Calculated properties

Calculations on Ga₂PSb in No. 115 (same cell size and shape as Ga₂PAs) with PBE0 yield a calculated smallest direct gap of 1.618 eV.

With PBEsol, we obtain for wurtzite CdS in P63mc (at 1 GPa) a calculated smallest direct gap of 1.083 eV. Measurements on CdS (wurtzite, P63mc) at ambient pressure find a band gap of 2.42 eV (at Γ).

With HSE06@PBE, we obtain for AlB₂N₂P in No. 119 (biaxially strained by -2.4% in the (001) plane) a calculated smallest direct gap of 2.070 eV.

Calculations on rutile HfO₂ with GW (G0W0 from PBE) yield a calculated smallest direct gap of 5.530 eV. In the lab, HfO2 (monoclinic, P21/c) shows a smallest direct gap of 5.61 eV (powder, 300 K, diffuse reflectance).

Calculations on sylvite (KCl) (at a pressure of 2 GPa) with GW (G0W0 from PBE) yield a calculated smallest direct gap of 8.327 eV. As measured, KCl (Fm-3m) at ambient pressure has a band gap of 8.7 eV (single crystal, direct).

With optB86b-vdW+U, we obtain for BeZnSeTe in P3m1 a calculated smallest direct gap of 1.424 eV.

Calculations on zinc-blende BP in F-43m (at 20 GPa) with GW (G0W0 from PBE) yield a calculated smallest direct gap of 4.420 eV. Measurements on BP (F-43m) find a smallest direct gap of 4.25 eV (film, photo- and electroreflectance).

Calculations on InAl₂N₃ in No. 156 (biaxially strained by +1.5% in the (0001) plane) with HSE06 yield a calculated smallest direct gap of 2.371 eV.

With LDA, we obtain for rutile GeO₂ in No. 136 (biaxially strained by +1.5% in the (001) plane) a calculated smallest direct gap of 1.438 eV. In experiments on unstrained GeO2 (rutile, P42/mnm), the band gap is 4.6 eV.

Calculations on InAlPAs in No. 156 (biaxially strained by -1.2% in the (0001) plane) with PBEsol yield a calculated smallest direct gap of 1.194 eV.

With GW (G0W0 from PBE), we obtain for Li2O in Fm-3m (at 2.5 GPa) a calculated smallest direct gap of 8.155 eV.

Calculations on trigonal Mg₃As₂ with PBE yield a calculated smallest direct gap of 0.915 eV. As measured, Mg3As2 (cubic, Ia-3) has a band gap of 2.6 eV.

Calculations on cubic CsCdCl3 in Pm-3m (at 1.5 GPa) with MS2 yield a calculated smallest direct gap of 3.034 eV. Experiment gives CsCdCl3 (P63/mmc) at ambient pressure an optical gap of 4.75 eV (optical absorption).

With HSE06@PBE, we obtain for rock-salt MgS in No. 225 (+1.5% shear deformation between [110] and [001]) a calculated smallest direct gap of 4.878 eV.

Calculations on NaNbS₂ in No. 194 (-1% [0001] uniaxial strain) with optB88-vdW yield a calculated smallest direct gap of 1.466 eV.

Calculations on fluorite-type SrCl₂ (-4.5% strain along the [111] axis, no transverse cell relaxation) with PBEsol yield a calculated smallest direct gap of 5.309 eV. Measurements on unstrained SrCl2 (Fm-3m) find a band gap of 7.5 eV (Cl K and L2).

With HSE06, we obtain for hexagonal-diamond Ge (at a pressure of 1.5 GPa) a calculated smallest direct gap of 0.335 eV.

With GW (G0W0 from PBE), we obtain for InAlP₂ in No. 156 a calculated smallest direct gap of 2.365 eV. In the lab, In0.5Al0.5P (zincblende random alloy, F-43m) shows a smallest direct gap of 2.6 eV (film, low-temperature optical absorption).

With LDA, we obtain for MgZnO₂ in No. 160 a calculated smallest direct gap of 1.883 eV. Measurements on MgZnO2 (alloy, P63mc) find a band gap of 4.5 eV (film).

Calculations on cristobalite-type BAsO₄ with HSE06+D3(BJ) yield a calculated smallest direct gap of 6.784 eV.

With GLLB-SC, we obtain for wurtzite ZnO (biaxially strained by +2.4% in the (0001) plane) a calculated smallest direct gap of 2.357 eV. In the lab, unstrained ZnO (wurtzite, P63mc) shows a band gap of 3.35 eV (300 K, direct).

Calculations on TiSiC₂ in No. 115 with PBEsol yield a calculated smallest direct gap of 0.364 eV.

With GW (G0W0 from PBE), we obtain for KTaO₃ in No. 221 (biaxially strained by -0.75% in the (001) plane) a calculated smallest direct gap of 3.987 eV. Measurements on unstrained KTaO3 (Pm-3m) find a smallest direct gap of 4.35 eV (single crystal, spectroscopic ellipsometry).

With GW (G0W0 from PBE), we obtain for CaC2-type BaO₂ (+4.5% shear deformation between [110] and [001]) a calculated smallest direct gap of 3.923 eV.

With GW (G0W0 from PBE), we obtain for rutile MgF₂ a calculated smallest direct gap of 11.32 eV. In the lab, it shows a band gap of 12.0 eV.

With HSE06@PBE, we obtain for AlBP₂ in No. 160 (+1.6% strain along the [0001] axis, no transverse cell relaxation) a calculated smallest direct gap of 2.351 eV.

Calculations on α-BeO ((0001) biaxial strain, ε∥ = -1.5%, ε⊥ = 0) with r2SCAN yield a calculated smallest direct gap of 8.847 eV. Experimentally, unstrained BeO (wurtzite, P63mc) has a band gap of 10.6 eV.

With r²SCAN0, we obtain for ScInN2 in R3m a calculated smallest direct gap of 3.328 eV.

With PBE0@PBE, we obtain for GaAlN₂ in No. 160 (biaxially strained by +0.8% in the (0001) plane) a calculated smallest direct gap of 4.583 eV.

Calculations on MgZnTe2 in P-4m2 with RPBE yield a calculated smallest direct gap of 1.770 eV.

With GW (G0W0 from PBE), we obtain for SrAlSiH in No. 156 (biaxially strained by -0.75% in the (0001) plane) a calculated smallest direct gap of 1.703 eV.

With HSE06@PBE, we obtain for stishovite (SiO₂) in No. 136 (-1% [110] uniaxial strain) a calculated smallest direct gap of 7.628 eV. Experiment gives unstrained SiO2 (P42/mnm) an optical gap of 8.75 eV (single crystal, 290 K, optical absorption threshold).